cesium strontium bromide (CsSrBr₃) (Pnma), ε_[010] = -2.25%, uniaxial; PET-OMAD-S (machine-learned potential); volume per atom 39 Å^3/atom
Ga₄Al₂N₅P (P3m1); SevenNet-0 (machine-learned potential); volume per atom 13 Å^3/atom
cubic double perovskite Sr₂GaSbO₆; r2SCAN; volume per atom 12 Å^3/atom
TaGa3 (I4/mmm), +1% biaxial strain in the (001) plane; PBE; volume per atom 16 Å^3/atom; vs measured: unstrained TaGa3 (I4/mmm): volume 16.05 Å³/atom (diffraction)
PbSi₃C₂Ge₂ (Cmm2), ε_[001] = -2%, uniaxial; GFN1-xTB (tight binding); volume per atom 17 Å^3/atom
AlBAs₂ (R3m); SevenNet-l3i5 (machine-learned potential); volume per atom 19 Å^3/atom
PdSe2 (Pa-3), -1.5% biaxial strain in the (010) plane; r2SCAN+rVV10; volume per atom 20 Å^3/atom; vs measured: unstrained PdSe2 (Pbca): volume 21.20 Å³/atom (diffraction)
Sr₂TiTaO₆ (P4/mmm); MACE-MPA-0 (machine-learned potential); volume per atom 13 Å^3/atom